DFT results

Task: estimate the r2SCAN+D4 result for cubic CaO2 (calcium peroxide) in Pa-3, #205.
Answer: atomic volume 13 Å³ per atom

Task: estimate the r2SCAN result for orthorhombic CaCoIn in Pnma, #62 (at a pressure of 1.5 GPa).
Answer: atomic volume 20 Å³ per atom

Task: estimate the PET-OMat-S (machine-learned potential) result for orthorhombic Ga2Al3As4Sb in Imm2, #44.
Answer: atomic volume 25 Å³ per atom

Q: What does PET-OMAD-S (machine-learned potential) give for monoclinic W2Pt2AlCu in P2_1/m, #11 (-1% equibiaxial strain in (001))?
A: The atomic volume is 14 Å³ per atom.

Task: estimate the PBEsol result for CdAg3 in P63/mmc (+1.5% biaxial strain in the (0001) plane).
Answer: atomic volume 18 Å³ per atom

Task: estimate the rev-vdW-DF2 result for monoclinic Bi2Se5 in C2/m, #12.
Answer: atomic volume 30 Å³ per atom

Q: What does MACE-MPA-0 (machine-learned potential) give for ZrTi5O8 in Cmmm?
A: The atomic volume is 11 Å³ per atom.

Task: estimate the PBEsol result for tetragonal TaPt2Al5 in I4/mmm, #139.
Answer: atomic volume 15 Å³ per atom

Q: What does PBEsol give for Hf2MnPt9 in P4/mmm (spins alternating (110) planes)?
A: The atomic volume is 15 Å³ per atom.

Task: estimate the r2SCAN result for monoclinic Cs2BiSbO4 in C2, #5.
Answer: atomic volume 24 Å³ per atom

Q: What does PBEsol give for LiCo2IO6 in R3?
A: The atomic volume is 10 Å³ per atom.

Q: What does PET-OMAD-S (machine-learned potential) give for tetragonal CsAgO in I4/mmm, #139?
A: The atomic volume is 26 Å³ per atom.
In the lab, it shows a volume of 26.96 Å³/atom (diffraction).

Task: estimate the HSE06 result for rhombohedral BaSrSbBr in R3m, #160.
Answer: atomic volume 40 Å³ per atom

Q: What does rVV10 give for trigonal TiSn2NbSe8 in P3m1, #156 (-2% equibiaxial strain in (0001))?
A: The atomic volume is 24 Å³ per atom.

Task: estimate the r2SCAN result for orthorhombic Hf2Zr2CrN5 in Immm, #71 (spins antiparallel between neighbouring (001) planes).
Answer: atomic volume 11 Å³ per atom

Task: estimate the r2SCAN result for tetragonal MgInSnP in P4mm, #99.
Answer: atomic volume 26 Å³ per atom

Q: What does vdW-DF2 give for hexagonal CsZnP in P-6m2, #187?
A: The atomic volume is 31 Å³ per atom.

Q: What does SevenNet-0 (machine-learned potential) give for monoclinic Y6As5S in C2/m, #12 (+1% equibiaxial strain in (001))?
A: The atomic volume is 25 Å³ per atom.

Task: estimate the LDA result for monoclinic Si (silicon) in C2/m, #12 (+2.4% equibiaxial strain in (010)).
Answer: atomic volume 21 Å³ per atom
Measurements on unstrained Si (Fd-3m) find a volume of 20.02 Å³/atom (298 K, diffraction).

Q: What does GAM give for hexagonal Ta3Hf3GeSi2 in P-62m, #189?
A: The atomic volume is 17 Å³ per atom.

Task: estimate the MACE-MPA-0 (machine-learned potential) result for orthorhombic Mn5Ni7 in Cmmm, #65.
Answer: atomic volume 12 Å³ per atom

Task: estimate the PBEsol result for cubic Sr2TiNbO6 in Fm-3m, #225.
Answer: atomic volume 12 Å³ per atom

Q: What does PET-OMat-S (machine-learned potential) give for K6ZnCdH10 in I-42m (-1% biaxial strain in the (001) plane)?
A: The atomic volume is 18 Å³ per atom.

Q: What does PET-OMat-S (machine-learned potential) give for tetragonal CaAu4Bi4 in I4/m, #87?
A: The atomic volume is 27 Å³ per atom.